Calculated properties

SCAN run on MgGeO3 (C2/m) finished: computed smallest direct gap = 3.509 eV [experiment: MgGeO3 (Pbca): optical gap 5.68 eV (polycrystal, 295 K, diffuse reflectance)]
DD-PBE0 run on Ga2AlP2As (#8), +1.6% uniaxial strain along [100] finished: computed smallest direct gap = 1.889 eV
LDA run on CdMg3Se4 (Pmm2) finished: computed smallest direct gap = 1.703 eV
HSE06 run on CaCdZn2S4 (#38) finished: computed smallest direct gap = 2.635 eV
r2SCAN run on CsYTe2 (#164) finished: computed smallest direct gap = 1.924 eV
vdW-DF-cx run on nickel(IV) oxide (NiO2) (#186), +0.75% biaxial strain in the (0001) plane (remark: doubtful: it relaxed to a cell whose proportions differ from the given one's by over 8%) finished: computed smallest direct gap = 0.878 eV
DD-r2SCANH run on yttrium(III) oxide (Y2O3) (#60) finished: computed smallest direct gap = 7.106 eV [experiment: Y2O3 (Ia-3): band gap 5.6 eV (approximate)]
HISS run on MgZrO3 (Imma) finished: computed smallest direct gap = 5.678 eV
DD-r2SCANH run on BaZrAs2O8 (#12), on the lattice of BaTiAs2O8 finished: computed smallest direct gap = 7.517 eV
r2SCAN run on BaSiO3 (R-3m), +1.2% biaxial strain in the (11-20) plane finished: computed smallest direct gap = 4.382 eV
GW (G0W0 from r2SCAN) run on Tl2FBr (#166) finished: computed smallest direct gap = 3.596 eV
GLLB-SC run on CdIn2SiN4 (#121), at 15 GPa finished: computed smallest direct gap = 2.087 eV
HSE06 run on AlBN2 (#160), at 3 GPa finished: computed smallest direct gap = 5.471 eV
r2SCAN0 run on CsClF2 (C2/m) finished: computed smallest direct gap = 6.850 eV
PBE0 run on 2H delafossite YCuO2 finished: computed smallest direct gap = 4.853 eV
LDA run on ordered GaP0.4As0.6 (#119) finished: computed smallest direct gap = 0.896 eV [experiment: GaP0.4As0.6 (alloy, F-43m): band gap 1.91 eV (300 K)]